LDA (VWN)+SOC gives ScAg₂Al [Fm3̄m] a calculated bandgap of 0.0 eV.
PET-OMat-S (machine-learned potential) gives MoP [P-6m2] (+4.5% biaxial strain in the (10-10) plane) (remark: without LO-TO splitting) a highest phonon wavenumber at q = 0 (without LO–TO splitting) of 357 cm⁻¹. Experimentally, unstrained MoP (P-6m2) has a highest zone-centre phonon of 409 cm⁻¹ (single crystal, Raman at room temperature).
MACE-MPA-0+D3(BJ) (machine-learned potential) predicts that CdMgSSe [P3m1] has an E_f of -1.0 eV per atom.
r2SCAN meta-GGA gives MoRu₃ [P6̄m2] an electronic DOS in a window of about ±0.2 eV centered on the Fermi energy of 0.925 states/eV per atom, an avg. Fermi velocity vF of 4.927 10⁵ m/s, a Drude plasma energy ħω_p averaged over directions of 7.102 eV, a Drude ħω_p (ab-plane component) of 7.388 eV, a c-axis Drude plasma frequency of 6.491 eV and a direction-averaged ρλ of 5.613 10⁻¹⁶ Ω m².
DFT (PBEsol) gives TaRuAgAl [I-4m2] an electronic DOS in a window of about ±0.2 eV centered on the Fermi energy of 0.928 states/eV per atom and an avg. Fermi velocity vF of 3.235 10⁵ m/s.
PET-OMAD-S (machine-learned potential) gives alpha-GeTe [R3m] (at 3 GPa) a cell volume per atom of 24 Å³ per atom. Experiment gives GeTe (Fm-3m) at ambient pressure a volume of 27.27 Å³/atom (diffraction).
HSEsol predicts that TiSiC₂ [R3m] ((0001) biaxial strain, ε = -0.75%) has a calculated lowest direct bandgap of 2.175 eV.
CHGNet 0.3.0 (machine-learned potential) gives AlB2-type scandium diboride [P6/mmm] (shear strain of +1.5% between the [112̄0] and [0001] directions) a strain energy of 0.480 meV atom⁻¹ and a τ of 1.005 GPa.